First-principles data

PBE+D3(BJ) run on 1T-stannic selenide (P-3m1, #164), two-dimensional structure, layer count 4 finished: ionization energy = 5.9 eV
vdW-DF-cx run on SnGeSi (P3m1), (11-20) surface, 6.2 Å film, hydrogen-capped finished: ionization energy = 4.6 eV
RPBE+U run on MgHgZnS3 (P3m1, #156), (11-20) face, film thickness 7.9 Å finished: ionization energy = 6.0 eV
HSE06@PBE run on InAlN2 (R3m, #160), (11-20) face, film thickness 9.9 Å finished: ionization energy = 6.0 eV
GGA-PBE run on baddeleyite-type hafnium(IV) oxide, (001) face, film thickness 7.9 Å (remark: doubtful: the cells may differ in a second way, such as a distortion that only some of them made, so their differences needn't come from the stated change) finished: ionization energy = 7.2 eV
GGA-PBEsol run on Ge3H, sheet, with F for the outermost H finished: ionization energy = 7.1 eV
PBE+D3 run on Ga2SeS (Cm, #8), two-dimensional structure, 1-layer finished: ionization energy = 6.0 eV
PBE+D3(BJ) run on cubic cadmium monosulfide (F-43m, #216), (110) face, film thickness 10.5 Å finished: ionization energy = 6.0 eV; vs measured: CdS (phase not stated): ionisation energy = 6.7 eV (single crystal, (110) face, 1x1 surface)
GGA-PBEsol run on Zn2SSe (Cm, #8), (010) face, film thickness 7.8 Å finished: ionization energy = 5.9 eV
GGA-PBE run on Si4Ge2As3P3, two-dimensional structure (remark: doubtful) finished: ionization energy = 5.5 eV
LDA run on hafnium zirconate (HfZrO4) (I41/a, #88), (110) face, film thickness 3.5 Å finished: ionization energy = 6.3 eV
optB88-vdW run on MoSeTe (P3m1), sheet, 1 layer (remark: doubtful) finished: ionization energy = 5.7 eV
r²SCAN run on SiGeO4 (I41md, #109), (110) face, film thickness 8.6 Å finished: ionization energy = 8.9 eV
GGA-PBEsol run on yttrium oxytelluride (Y2O2Te) (I4/mmm, #139), (100) face, film thickness 3.9 Å finished: ionization energy = 4.5 eV
LDA run on Ge4SSeTe2 (P21/m, #11), two-dimensional structure, layer count 2 finished: ionization energy = 4.7 eV
GGA-PBEsol run on InS, sheet finished: ionization energy = 6.4 eV
GGA-PBE run on indium mononitride (InN), (10-10) face, film thickness 12.4 Å finished: ionization energy = 5.1 eV
LDA run on calcium dicarbide-II, (010) face, film thickness 8.2 Å finished: ionization energy = 5.6 eV
GGA-PBE run on zinc-blende GaP (F-43m), (110) surface, 3.9 Å film finished: ionization energy = 5.6 eV; vs measured: ionisation energy = 6.01 eV ((110) face)
GGA-PBEsol run on Bi3SbS6, two-dimensional structure (remark: doubtful) finished: ionization energy = 6.1 eV
GGA-PBEsol run on GeSi5 (I-4m2, #119), (100) face, slab thickness 3.9 Å, H-passivated finished: ionization energy = 5.0 eV
HSE06@PBE run on zinc silicon nitride (ZnSiN2) (P3m1, #156), (11-20) face, film thickness 9.2 Å finished: ionization energy = 6.2 eV
SCAN run on SnGeSe2 (P21/m, #11), two-dimensional structure, 1-layer finished: ionization energy = 4.9 eV
HSE06 run on InGa5Te6 (Cm, #8), two-dimensional structure, layer count 2 finished: ionization energy = 5.3 eV